First-principles data

1. Ag$_{2}$MgSiSeS$_{3}$ (Cm, monoclinic): r2SCAN, harmonic lowest optical phonon at Γ (negative if imaginary) by r2SCAN 45 cm⁻¹, highest phonon at Γ without the LO shift by r2SCAN 498 cm⁻¹, lowest phonon among the waves that double the cell (negative if imaginary) by r2SCAN 24 cm⁻¹, most imaginary phonon (negative, or 0 if there is none) by r2SCAN 0 cm⁻¹, top of the phonon spectrum by r2SCAN 532 cm⁻¹, mean phonon frequency by r2SCAN 208 cm⁻¹
2. ZrFe$_{3}$Ge$_{2}$ (P2$_{1}$/m, monoclinic), gap: HSE06, wavelength: 365, period: 100, width: 30, height: 150: r2SCAN, with independent particles film's refractive index n at 365 nm 2.62, film's extinction coefficient k at 365 nm 2.33
3. LiLuTe2 (P3m1), temperature: 300: HSE06 lattice thermal conductivity in its best direction at 300 K by the Boltzmann equation in HSE06 4.79 W/(m K), mean lattice thermal conductivity with one isotope of each element at 300 K by the Boltzmann equation in HSE06 4.17 W/(m K), share of the heat-carrying phonons' scattering that is by four-phonon collisions at 300 K by the Boltzmann equation in HSE06 11.7 %, free path beyond which half of the heat is carried at 300 K by the Boltzmann equation in HSE06 57.8 nm, lattice thermal conductivity along a at 300 K by the Boltzmann equation in HSE06 4.79 W/(m K), lattice thermal conductivity along b at 300 K by the Boltzmann equation in HSE06 4.79 W/(m K)
4. Si3C (P-4m2): r2SCAN, Reuss's bound at 300 K Reuss bulk modulus at 300 K by r2SCAN 128.7 GPa
5. Hf$_{2}$Ni$_{3}$ (I4/mmm, tetragonal): r2SCAN+rVV10 volume 15 Å³ per atom
6. Ag$_{3}$BiSe$_{4}$ (C2/m, monoclinic): r2SCAN+rVV10, for the best-conducting or the mean polarisation (remark: above a zero of ε1 at 1.77 eV that is too damped to count) energy of the lowest plasmon for the best-conducting or the mean polarisation 15.57 eV
7. Ti3Al3C (Fd-3m): PBEsol resistivity at 300 K of a square wire 8 nm wide 147.7 μΩ cm
8. CoPSe (001) (Pbca, orthorhombic), no spin: r2SCAN+rVV10 surface energy 0.9 J/m²
9. TlMn$_{2}$Se$_{4}$ (001) (P2/m, monoclinic): r²SCAN work function 3.8 eV
10. Ga$_{4}$SnSb$_{2}$Se (I$\bar{4}$2m, tetragonal): r²SCAN bulk modulus 51 GPa
11. Cd2SnSiP4 (I-4): an optimally tuned hybrid with spin-orbit coupling calculated band gap 1.9 eV
12. Ba$_{3}$TaP$_{3}$O (Pnma, orthorhombic): phonons at Γ and the response to a field (r2SCAN+rVV10) static permittivity, as AMSET was given it 13.5, polar phonon's effective energy 25 meV
13. scheelite ThGeO$_{4}$: r²SCAN lattice thermal conductivity along a at 300 K by the Boltzmann equation in r2SCAN 9.22 W/(m K), lattice thermal conductivity along b at 300 K by the Boltzmann equation in r2SCAN 9.22 W/(m K), lattice thermal conductivity along c at 300 K by the Boltzmann equation in r2SCAN 7.54 W/(m K), free path beyond which half of the heat is carried at 300 K by the Boltzmann equation in r2SCAN 63.8 nm, mean lattice thermal conductivity with one isotope of each element at 300 K by the Boltzmann equation in r2SCAN 8.69 W/(m K), share of the heat-carrying phonons' scattering that is by four-phonon collisions at 300 K by the Boltzmann equation in r2SCAN 2.7 %
14. LaCoSiN (P4/nmm, tetragonal): r²SCAN density 6.62 g/cm³, energy above competing phases -75 meV/atom, cohesive energy 5.64 eV/atom, states at Fermi level 0.36 per eV per atom
15. pyrochlore Y$_{2}$Mn$_{2}$O$_{7}$: r2SCAN+U largest atomic moment 2.71 μB, magnetisation 0.57 T, lead of parallel spins over the best other order 5 meV per magnetic atom; vs experiment: saturation moment per atom 0.4818 μB (powder, 5 K, magnetization versus field)
16. RbK2GdV2O8 (P-3m1, trigonal): r2SCAN+U volume 17 Å³ per atom; vs experiment: volume 17.03 Å³/atom (diffraction)
17. rhombohedral LaCuO$_{3}$: r²SCAN shear modulus 69 GPa, Young's modulus 184 GPa
18. BaCuSF (P4/nmm, tetragonal): HSE06 magnetic moment 0.0 μB per atom
19. K$_{2}$Ag$_{2}$In (Immm, orthorhombic): r²SCAN least plasma energy over polarisations 1.77 eV, ratio of the second-greatest to the greatest of the three principal plasma energies 0.69, share of sunlight that a flat surface absorbs 36 %, transmittance of daylight through a film 10 nm thick 52 %, plasmonic quality −ε1/ε2 at 633 nm 0.69, reflectance at 633 nm 56 %
20. Sc$_{5}$Ir$_{4}$Si$_{10}$ (P4/mbm, tetragonal): r²SCAN spin polarisation of the current, negative for the minority spin 0.00 %, lowest plasma frequency of any direction 1.93 eV, highest plasma frequency of any direction 4.08 eV, resistivity times mean free path 24.2 10⁻¹⁶ Ω m², resistivity times mean free path, along the best axis 12.6 10⁻¹⁶ Ω m², resistivity times mean free path, along the worst axis 45.2 10⁻¹⁶ Ω m²
21. NiAs$_{2}$O$_{4}$ (P4$_{2}$/mbc, tetragonal): r2SCAN+U with independent particles and r2SCAN+U's gap, at long wavelengths long-wave birefringence by independent particles 0.094, long-wave refractive index by independent particles 2.08
22. YNiIr$_{2}$Si$_{2}$ (Imma, orthorhombic): r²SCAN shear modulus 103 GPa, Young's modulus 263 GPa
23. K2Cr4O13 (Pc): r²SCAN bulk modulus 16 GPa
24. KYTe$_{2}$ (R$\bar{3}$m, rhombohedral): r2SCAN+rVV10 lattice thermal conductivity along a at 300 K by the Boltzmann equation in r2SCAN 4.20 W/(m K), lattice thermal conductivity along b at 300 K by the Boltzmann equation in r2SCAN 4.20 W/(m K), lattice thermal conductivity along c at 300 K by the Boltzmann equation in r2SCAN 2.42 W/(m K), free path beyond which half of the heat is carried at 300 K by the Boltzmann equation in r2SCAN 19.2 nm, mean lattice thermal conductivity with one isotope of each element at 300 K by the Boltzmann equation in r2SCAN 3.68 W/(m K), share of the heat-carrying phonons' scattering that is by four-phonon collisions at 300 K by the Boltzmann equation in r2SCAN 11.2 %
25. BaCuSiTe$_{3}$ (Pc, monoclinic): DD-r2SCANH with spin-orbit coupling excess of the least direct gap over the band gap by DD-r2SCANH 0.10 eV
26. Nb$_{3}$Mo$_{13}$ (R$\bar{3}$m, rhombohedral): r²SCAN magnetic moment 0.0 μB per atom
27. LaScGe$_{2}$O$_{7}$ (P2$_{1}$/c, monoclinic): r²SCAN shear modulus 49 GPa, Young's modulus 128 GPa
28. Li$_{4}$Ba$_{3}$Sn$_{8}$ (C2/m, monoclinic): r²SCAN bulk modulus 33 GPa
29. CoRuS$_{4}$ (P2$_{1}$/c, monoclinic): r²SCAN largest atomic moment 1.15 μB, magnetisation 0.13 T, size of the spin polarisation at Fermi level 100 %, lead of parallel spins over the best other order 26 meV per magnetic atom
30. Bi2Si2O7 (C2/m): HSE06 volume 14 Å³ per atom
31. SrZrF$_{6}$ (Cmme, orthorhombic): HSE06 calculated band gap 8.7 eV
32. CaIn2N2 (R-3m): Boltzmann equation in r2SCAN share of the lattice thermal conductivity that is tunnelling between modes at 300 K by the Boltzmann equation in r2SCAN 0.79 %, ratio of the best direction's lattice thermal conductivity to the worst's at 300 K by the Boltzmann equation in r2SCAN 1.27, lattice thermal conductivity in its worst direction at 300 K by the Boltzmann equation in r2SCAN 14.37 W/(m K), mean width of the phonons, as a share of their frequency, at 300 K by the Boltzmann equation in r2SCAN 1.58 %, mean lattice thermal conductivity at 300 K by the Boltzmann equation in r2SCAN 16.93 W/(m K)